{"formula": "orthorhombic InYO3", "case": "under biaxial strain of -0.8% in the (010) plane", "xc": "r2SCAN+D3(BJ)", "remark": "without LO-TO splitting", "maximum zone-center phonon frequency (no LO-TO splitting) [1/cm]": 651, "observed": "unstrained InYO3 (P63cm): highest zone-centre phonon = 611 cm⁻¹ (powder, 295 K, Raman)"}
{"formula": "CuPt2Y", "sg": "No. 139", "xc": "DFT-HSE06", "computed energy gap [eV]": 0.0}
{"formula": "BiSbO4", "sg": "No. 1", "xc": "DFT-PBEsol", "Voigt–Reuss–Hill shear modulus [GPa]": 51.27, "Hill-averaged Young's modulus [GPa]": 127.4, "largest normal-mode wavenumber at the simulation cell's Brillouin-zone center [1/cm]": 699.2, "ΔH_mix relative to BiO2 (C2/c) and SbO2 (C2/c) [meV per atom]": -2.809, "isotropic Poisson ratio (VRH)": 0.242, "longitudinal sound velocity vl (polycrystalline) [km/s]": 4.309}
{"formula": "Mg4ZnSe2Te3", "sg": "R3m", "xc": "DFT-r2SCAN", "ρ_calc [g/cm3]": 3.918, "mean nearest-neighbor separation [Å]": 2.651, "a-axis length [Å]": 4.372, "unit cell dimension c [Å]": 54.01, "mean bond length between the Mg site and its 4 nearest neighbours [Å]": 2.707}
{"formula": "ScGd3O", "sg": "No. 221", "case": "under biaxial strain of -2.4% in the (001) plane", "xc": "DFT-PBEsol", "remark": "not the ground state", "mean density of states in a window of roughly ±0.2 eV centred on EF [states/eV per atom]": 0.978, "spin polarization near EF [%]": -25.76, "maximum site-projected spin moment [μB]": 6.970, "E_strain [meV per atom]": 9.906, "mean in-plane normal stress in the tension-positive convention [GPa]": -3.148}
{"formula": "CrNiP", "sg": "P-62m", "xc": "DFT-PBEsol", "mean atomic volume [Å³ per atom]": 11}
{"formula": "ordered GaTe0.5S0.5", "sg": "No. 164", "case": "under +4.5% shear between [1-100] and [0001]", "xc": "HSE06+D3", "lowest zone-center optical phonon frequency (negative if imaginary) [1/cm]": 14.70}
{"formula": "Sn2ZrS2Se4", "sg": "No. 156", "xc": "PET-OMat-S+D3(BJ) (machine-learned potential)", "lowest zone-center optical phonon frequency (negative if imaginary) [1/cm]": 20.57}
{"formula": "Ag6SrF8", "sg": "No. 148", "xc": "DFT (LDA)", "electron band mass [m_0]": 0.65}
{"formula": "Y2C", "sg": "No. 164", "xc": "HISS", "computed energy gap [eV]": 0.0, "observed": "Y2C (R-3m): band gap = 0 eV (metallic, no gap)"}
{"formula": "AlIn3P2Sb2", "sg": "No. 156", "xc": "DFT-PBEsol", "remark": "without LO-TO splitting", "maximum zone-center phonon frequency (no LO-TO splitting) [1/cm]": 396}
{"formula": "Ba4Si2Se3S5", "sg": "No. 1", "xc": "rev-vdW-DF2", "remark": "doubtful", "harmonic average of the effective mass of holes over crystal directions [m_0]": 0.552}
{"formula": "Ru3Mn3NbTa2Ti3", "sg": "No. 35", "xc": "DFT-PBEsol", "remark": "without LO-TO splitting", "maximum zone-center phonon frequency (no LO-TO splitting) [1/cm]": 338}
{"formula": "AlGaS3", "sg": "No. 9", "case": "uniaxial strain ε = +1.5% along [001]", "xc": "r2SCAN+D3(BJ)-ATM", "total (electronic + ionic) dielectric constant": 9}
{"formula": "Fe5Ge", "sg": "Cmmm", "xc": "DFT-HSE06", "mean density of states in a window of roughly ±0.2 eV centred on EF [states/eV per atom]": 0.259, "spin polarization near EF [%]": -12.38, "maximum site-projected spin moment [μB]": 3.096}
{"formula": "MoYN3", "sg": "No. 40", "xc": "SCAN", "remark": "doubtful: it includes the strain energy of another functional's geometry", "enthalpy of formation [eV/atom]": -1.1}